Simulation summary

We ran BEEF-vdW on NaGaAs in C2/m ((001) plane strained biaxially by -1%) (remark: without LO-TO splitting) and found that its ω_max(Γ) is 249 cm-1.
When hexagonal hafnium diboride ((101̄0) plane strained biaxially by +1.5%) is calculated with DFT-PBEsol (remark: without LO-TO splitting), the ω_max(Γ) is 832 cm-1.
When ScAl2F9 in P-3m1 is calculated with SevenNet-l3i5 (machine-learned potential), the ΔEf is -3.73 eV/atom.
We ran SCAN on TiMoCAs in P-6m2 and found that its average DOS within approximately ±0.2 eV of the Fermi level is 0.379 states/eV per atom.
When Pb₄Sn₂S₂TeSe₃ in C2 is calculated with DFT-PBEsol (remark: doubtful: it relaxed to a cell whose proportions differ from the given one's by over 8%), the ΔEf is -0.47 eV/atom.
When In₂GaAlSe₄ in C2 is calculated with DFT-PBEsol, the transverse elastic wave velocity in the polycrystal is 1.190 km/s and the Debye temperature ΘD from the average sound velocity is 133.4 K.
When CaInVF₆ in P312 is calculated with PBEsol+DMFT, the largest paramagnetic-state d-shell local moment at long times is 1.964 μB and the instantaneous d-shell moment (maximum over sites) is 2.081 μB.
We ran SevenNet-l3i5 (machine-learned potential) on ScIn₃O₆ in P6̄m2 and found that its cell volume per atom is 13.6 Å³/atom.
We ran DFT-PBEsol on NbPd in Pmma (cell parameters taken from VPd) and found that its average DOS within approximately ±0.2 eV of the Fermi level is 0.765 states/eV per atom and its average electron speed at the Fermi level is 4.474 10⁵ m/s.
We ran B3LYP on CdZn₃Se₄ in P4̄m2 and found that its calculated band gap Eg is 2.28 eV. In the lab, CdZn3Se4 (alloy, F-43m) shows a band gap of 2.46 eV (film, 15 K, photoluminescence).
We ran DFT (r2SCAN) on Hf3Se2 in I4/mmm (+1.5% uniaxial strain along [110], other dimensions held) and found that its average DOS within approximately ±0.2 eV of the Fermi level is 0.297 states/eV per atom.
We ran DFT (r2SCAN) on Pt₇Cu in Fm3̄m and found that its volumetric mass density is 19.95 g/cm^3, its average nearest-neighbor distance ⟨dNN⟩ is 2.760 Å, its a-axis length is 7.807 Å and its average nearest-neighbor distance at the 12-coordinate Cu site is 2.760 Å. Experiment gives it a density of 19.958 g/cm³ (kitagohaite, Ca7Ge type, calculated from X-ray cell) and a = 7.789 Å (kitagohaite, Ca7Ge type, powder XRD).
We ran SCAN on Cu₂ScGaS₄ in I4̄ (remark: doubtful: it includes the strain energy of another functional's geometry) and found that its ΔEf is -1.03 eV/atom.
When B2 ruthenium aluminide in Pm3̄m is calculated with vdW-DF3-opt1, the average DOS within approximately ±0.4 eV of the Fermi level is 0.775 states/eV per atom.
When LiAgAl₂Te₂Se₂ in C2 is calculated with PET-OMat-S (machine-learned potential), the ΔEf is -0.68 eV/atom.
When SrLaAg₂Ga₂ in P3̄m1 is calculated with DFT (LDA), the average DOS within approximately ±0.2 eV of the Fermi level is 0.877 states/eV per atom.
When Ba4SeS3I4 in C2 is calculated with hybrid DFT (HSE06), the calculated band gap Eg is 2.23 eV.
When BaSiF₆ (barium hexafluorosilicate) in Fm3̄m is calculated with DFT (r2SCAN), the εs is 4.4.
When SrCaCu2Si2 in P4mm is calculated with DFT-PBEsol, the volumetric mass density is 4.315 g/cm^3, the average nearest-neighbor distance ⟨dNN⟩ is 2.631 Å, the a-axis length is 4.174 Å, the cell length c is 6.869 Å and the average nearest-neighbor distance at the 4-coordinate Cu site is 2.426 Å.
When Ba2ScO3 in Immm (+1.5% uniaxial strain along [001], other dimensions held) is calculated with DFT (r2SCAN) (remark: without LO-TO splitting), the ω_max(Γ) is 441 cm-1.
When Cs4CuAu2Ag in Pmm2 is calculated with DFT (r2SCAN), the Cu–neighbour distance averaged over the 2 closest atoms is 2.559 Å.
When gray arsenic (uniaxially strained by -1% along [112̄0]) is calculated with rVV10 (remark: without LO-TO splitting), the ω_max(Γ) is 250 cm-1. In experiments on unstrained As (R-3m), the highest zone-centre phonon is 257 cm⁻¹ (A1g mode, crystalline As, Raman spectroscopy).
We ran vdW-DF2 on Na2MgSiS4 in I-42m and found that its wavenumber of the lowest-lying optical phonon at the Brillouin zone centre (negative if imaginary) is 113.9 cm-1.
When ZnO (zinc oxide) in I4cm ((110) plane strained biaxially by -4.5%) is calculated with DFT (r2SCAN), the cell volume per atom is 12.6 Å³/atom. Measurements on unstrained ZnO (P63mc) find a volume of 11.80 Å³/atom (diffraction).